First-principles data

A sheet of molybdenum(IV) sulfide (MoS2) was studied in MACE-MPA-0 (machine-learned potential) (remark: without LO-TO splitting), where its highest Γ-point phonon frequency equals 449 cm^-1. SrPbTi2O6 (Imm2) was studied in SevenNet-0 (machine-learned potential) (remark: without LO-TO splitting), where its highest Γ-point phonon frequency equals 784 cm^-1. In the lab, LiCl (Fm-3m) shows a highest zone-centre phonon of 201 cm⁻¹ (film, far-infrared transmission). rocksalt lithium chloride was studied in DFT-PBE (remark: without LO-TO splitting), where its highest Γ-point phonon frequency equals 178 cm^-1. Within DFT-PBEsol, Cs4Au6S5 (P31m) (uniaxially strained by +1.5% along [0001]) (remark: without LO-TO splitting) is found to have a highest Γ-point phonon frequency of 355 cm^-1. Within GFN1-xTB (tight binding), Al6NP5 (C222) (remark: without LO-TO splitting) is found to have a highest Γ-point phonon frequency of 425 cm^-1. Ba2TiMnO6 (P4/mmm) was studied in MACE-MPA-0 (machine-learned potential) (remark: not the ground state; without LO-TO splitting), where its highest Γ-point phonon frequency equals 517 cm^-1. TiSiC2 (P63mc) (biaxial ε∥ = -0.8%, (11-20) plane) was studied in DFT-PBE (remark: without LO-TO splitting), where its highest Γ-point phonon frequency equals 796 cm^-1. hcp Li (P63/mmc) (+3.6% shear strain between [11-20] and [1-100]) was studied in MEAM (force field) (remark: without LO-TO splitting), where its highest Γ-point phonon frequency equals 252 cm^-1. Within DFT-PBE, RuNbN2 (P4/mmm) (at 6 GPa) (remark: without LO-TO splitting) is found to have a highest Γ-point phonon frequency of 479 cm^-1. Within PET-OMat-S (machine-learned potential), Zr2TaCo3 (Cm) (remark: without LO-TO splitting) is found to have a highest Γ-point phonon frequency of 285 cm^-1. WMoS2Te2 (P-6m2) was studied in PBE+D3(BJ) (remark: without LO-TO splitting), where its highest Γ-point phonon frequency equals 432 cm^-1. Within PET-OMAD-S (machine-learned potential), Si3Ge2Sn (Imm2) (remark: without LO-TO splitting) is found to have a highest Γ-point phonon frequency of 457 cm^-1. Al3In (Pm-3m) (biaxial ε∥ = +1.5%, (111) plane) was studied in DFT-PBE (remark: without LO-TO splitting), where its highest Γ-point phonon frequency equals 235 cm^-1. Sc2H3P3O9 (P63/m) (+3.6% biaxial strain in the (0001) plane, other dimensions held) was studied in SevenNet-0 (machine-learned potential) (remark: without LO-TO splitting), where its highest Γ-point phonon frequency equals 2271 cm^-1. Ni3Au2Cd3 (Pmmm) (ε_biax = +1.6% in the (001) plane, all other strains zero) was studied in PET-OMAD-S (machine-learned potential) (remark: without LO-TO splitting), where its highest Γ-point phonon frequency equals 193 cm^-1. Within PBE+D3(BJ), indium(II) telluride (InTe) (Fm-3m) (remark: without LO-TO splitting) is found to have a highest Γ-point phonon frequency of 88 cm^-1. Within DFT-PBE, BaNCSCl (P21/m) (uniaxially strained by +3% along [010]) (remark: without LO-TO splitting) is found to have a highest Γ-point phonon frequency of 2077 cm^-1. Within SevenNet-0 (machine-learned potential), CoHf2 (Fm-3m) (remark: without LO-TO splitting) is found to have a highest Γ-point phonon frequency of 107 cm^-1. Within PET-MAD-S 1.6 (machine-learned potential), Ga3AlN2Sb2 (Cmm2) (remark: without LO-TO splitting) is found to have a highest Γ-point phonon frequency of 679 cm^-1. Within PET-MAD-S 1.6 (machine-learned potential), In3GaP3Bi (Pmm2) (remark: without LO-TO splitting) is found to have a highest Γ-point phonon frequency of 329 cm^-1. A sheet of WHfTe4 (+1% biaxial strain in its plane) was studied in DFT-PBE (remark: without LO-TO splitting), where its highest Γ-point phonon frequency equals 197 cm^-1. A sheet of H2CdO2 (-1% biaxial strain in its plane) was studied in DFT (r2SCAN) (remark: without LO-TO splitting), where its highest Γ-point phonon frequency equals 3865 cm^-1. Within DFT-PBE, ScMo2Cr (P2/m) (remark: without LO-TO splitting) is found to have a highest Γ-point phonon frequency of 282 cm^-1. LaRu2Ge2 (I4/mmm) (biaxial ε∥ = -2%, (110) plane) was studied in MACE-MPA-0 (machine-learned potential) (remark: without LO-TO splitting), where its highest Γ-point phonon frequency equals 268 cm^-1. Pb4TeSe3 (Pm-3m) (uniaxial ε_[111] = -3.6%, ε⊥ = 0) was studied in PET-MAD-S 1.6 (machine-learned potential) (remark: without LO-TO splitting), where its highest Γ-point phonon frequency equals 98 cm^-1. In7P2As5 (R3m) was studied in PET-OMat-S (machine-learned potential) (remark: without LO-TO splitting), where its highest Γ-point phonon frequency equals 299 cm^-1. Within SevenNet-0 (machine-learned potential), BaSrZrPbO6 (Pmmm) (remark: without LO-TO splitting) is found to have a highest Γ-point phonon frequency of 715 cm^-1. Within GFN1-xTB (tight binding), Ge3C (R3m) (remark: without LO-TO splitting) is found to have a highest Γ-point phonon frequency of 509 cm^-1. Within PET-OMat-S (machine-learned potential), Nb3VC2N2 (Cm) (remark: without LO-TO splitting) is found to have a highest Γ-point phonon frequency of 641 cm^-1. zirconium(IV) telluride (ZrTe2) (P-3m1) (at 2 GPa) was studied in PBE+D3(BJ) (remark: without LO-TO splitting), where its highest Γ-point phonon frequency equals 235 cm^-1. Within PET-MAD-S 1.6+D3(BJ) (machine-learned potential), Ga4TeSe2S (P3m1) (biaxial ε∥ = -3%, (0001) plane) (remark: without LO-TO splitting) is found to have a highest Γ-point phonon frequency of 343 cm^-1. Within revPBE, IrNiSi (P63/mmc) (remark: without LO-TO splitting) is found to have a highest Γ-point phonon frequency of 384 cm^-1.